With r²SCAN+rVV10, we obtain for BaAu2SnS4 (C2221) a volume per atom of 25.2 A^3/atom. Calculations on ZrSeS (P21/m) with r²SCAN+rVV10 yield a volume per atom of 24.4 A^3/atom. Calculations on LiSrNiF6 (P-31c) with r²SCAN+U yield a volume per atom of 13.2 A^3/atom. With r²SCAN+rVV10, we obtain for SrCaMgP2 (Cmc21) a volume per atom of 24.6 A^3/atom. With r²SCAN+U, we obtain for CaNiF4 (C2/c) a volume per atom of 12.2 A^3/atom. With r²SCAN+rVV10, we obtain for Sr3Te2Se (P-3m1) a volume per atom of 34.7 A^3/atom. With DFT-r2SCAN, we obtain for bazirite (BaZrSi3O9) a volume per atom of 14.3 A^3/atom. Calculations on Sr12Al14O33 (I-4) with DFT-r2SCAN yield a volume per atom of 15.8 A^3/atom. Calculations on Sr3RuO6 (R-3) with DFT-r2SCAN yield a volume per atom of 15.8 A^3/atom. Calculations on La2N2S (C2/c) with DFT-r2SCAN yield a volume per atom of 19.1 A^3/atom. Calculations on TlNdTe2 (R-3m) with r²SCAN+rVV10 yield a volume per atom of 35.9 A^3/atom. When La2Si2O7 (P-1) is measured, the volume is 13.17 Å³/atom (diffraction). Calculations on La2Si2O7 (P21/c) with DFT-r2SCAN yield a volume per atom of 14.5 A^3/atom. Calculations on Cu2MgSn3S8 (R-3m) with DFT-r2SCAN yield a volume per atom of 20.3 A^3/atom. In the lab, C6H8N2NiO4S (Cmcm) shows a volume of 8.83 Å³/atom (293 K, diffraction). With r²SCAN+rVV10, we obtain for C6H8N2NiO4S (Cmcm) a volume per atom of 8.5 A^3/atom. Calculations on CuGaGeS4 (I-4) with DFT-r2SCAN yield a volume per atom of 20.1 A^3/atom. With r²SCAN+U, we obtain for Sr2FeSbO6 (I4/m) a volume per atom of 12.5 A^3/atom.